First-principles data

1. ReMoB4 in Cm: DFT-PBEsol average volume per atom 8.9 Å^3/atom
2. ZrGa2 in Cmmm: DFT-PBEsol average volume per atom 17.3 Å^3/atom [experiment: volume = 17.69 Å³/atom (diffraction)]
3. ScInAl in P6̄m2: DFT (LDA) average volume per atom 19.3 Å^3/atom
4. TaMoIr₃Co₃ in Amm2: MACE-MPA-0 (machine-learned potential) average volume per atom 13.5 Å^3/atom
5. Y4BiTe3 in Cmmm: SOGGA11 average volume per atom 30.0 Å^3/atom
6. Cu₄Hg₂SnPbSe₈ in Imm2: SevenNet-0 (machine-learned potential) average volume per atom 26.1 Å^3/atom
7. Y₂TeSe₂ in C2/m: DFT-PBEsol average volume per atom 29.7 Å^3/atom
8. AuAgCu₂ in Pmmm: DFT (r2SCAN) average volume per atom 14.5 Å^3/atom
9. Al2B2PSbAs2 in P1: DFT (r2SCAN) average volume per atom 18.8 Å^3/atom
10. MgPt₃O₈ in R3̄m: r²SCAN+D3(BJ) average volume per atom 11.7 Å^3/atom
11. Na3GaH6 in Fm-3m: DFT (r2SCAN) average volume per atom 11.5 Å^3/atom
12. TiTa₂Ge₆ in C222: DFT-PBEsol average volume per atom 15.7 Å^3/atom